B2 ZrRu (Pm-3m)
functional: DFT (PBE)
cell volume per atom: 17.4 A^3/atom
experiment: volume = 17.16 Å³/atom (diffraction)

Mn2STe (P21/m), -0.8% uniaxial strain along [001]
functional: DFT (PBE)
cell length a: 6.677 Å
unit-cell parameter b: 3.828 Å
unit cell dimension c: 6.670 Å
volumetric mass density: 5.584 g cm⁻³
average nearest-neighbor distance: 2.625 Å
d_min(Mn–first shell): 2.554 Å

delta′-NbN (P63/mmc)
functional: DFT (PBE)
elastic stiffness constant C13: 148.8 GPa
elastic stiffness constant C33: 743.6 GPa
elastic stiffness constant C44: 243.2 GPa
Voigt-Reuss-Hill Poisson ratio ν_VRH: 0.252
aggregate compressional wave velocity VP: 8.240 km s⁻¹
vt (polycrystal): 4.747 km s⁻¹
experiment: NbN (hexagonal epsilon-NbN, P63/mmc): Poisson's ratio = 0.272 (ceramic, 300 K, ultrasonic interferometry), longitudinal speed of sound = 8.77 km/s (ceramic, 300 K, ultrasonic interferometry), transverse speed of sound = 4.91 km/s (ceramic, 300 K, ultrasonic interferometry)

Al2InBN4 (Cm), at 6 GPa
functional: PET-MAD-S 1.6+D3(BJ) (machine-learned potential)
cell volume per atom: 9.2 A^3/atom

CaF2 (Fm-3m)
functional: SevenNet-l3i5+D3(BJ) (machine-learned potential)
ΔE relative to Pnma: -34.93 meV atom⁻¹

ordered PtSi0.25Ge0.75 (Pm)
functional: DFT (PBE)
DOS within ~0.2 eV of EF: 0.240 states/eV per atom

ordered Cd0.5Zn0.5Se (P3m1), at 6 GPa
functional: r2SCAN+SOC
calculated min. direct gap: 1.318 eV
experiment: Cd0.5Zn0.5Se (alloy, F-43m) at ambient pressure: band gap = 2.1 eV (experimental value quoted from Adachi's 2009 compilation)

palladium platinum nickel silicide (PdPt2NiSi4) (Pm), at 8 GPa
functional: r2SCAN meta-GGA
DOS within ~0.2 eV of EF: 0.246 states/eV per atom

hcp Co (P63/mmc)
functional: DFT (PBEsol)
volumetric mass density: 9.472 g cm⁻³
average nearest-neighbor distance: 2.435 Å
cell length a: 2.454 Å
unit cell dimension c: 3.961 Å
mean Co-site bond distance (CN = 12): 2.445 Å
experiment: density = 8.9 g/cm³ (α, hexagonal), a = 2.5, c = 4.1 Å (hexagonal)

hafnium platinum sulfide (HfPtS4) (P2/m), -1% biaxial strain in the (100) plane
functional: PET-OMAD-S+D3(BJ) (machine-learned potential)
lowest optical phonon frequency at Γ (imaginary shown as negative): -75.30 cm-1

TiSiO4 (F-43m)
functional: DFT (PBE)
Hill-averaged shear modulus GH: 25.79 GPa
VRH-averaged elastic modulus E: 71.82 GPa
elastic stiffness constant C11: 133.7 GPa
elastic stiffness constant C12: 99.78 GPa
elastic stiffness constant C44: 34.16 GPa

ZnCdSSe (Pmm2), +0.8% uniaxial strain along [001]
functional: Stillinger-Weber (force field)
cell volume per atom: 23.8 A^3/atom

α-NiS (P63/mmc), -2.4% biaxial strain in the (0001) plane
functional: r2SCAN meta-GGA
DOS within ~0.2 eV of EF: 0.610 states/eV per atom
average vF: 3.429 10⁵ m/s
E_strain: 11.56 meV atom⁻¹
mean in-plane stress σ∥ (positive = tensile): -5.793 GPa

indium sulfide (InS) (I4/mcm)
functional: DFT (PBE)
lowest optical phonon frequency at Γ (imaginary shown as negative): -43.93 cm-1

In3Ga2AsSb4 (R3m), -2.4% biaxial strain in the (0001) plane
functional: DFT (PBEsol)
cell volume per atom: 30.0 A^3/atom

intermetallic YHf2Zr (Pmm2), +2.4% uniaxial strain along [001]
functional: DFT (PBE)
DOS within ~0.2 eV of EF: 0.882 states/eV per atom
average vF: 2.752 10⁵ m/s
E_strain: 5.085 meV atom⁻¹
uniaxial stress (tension positive): 2.607 GPa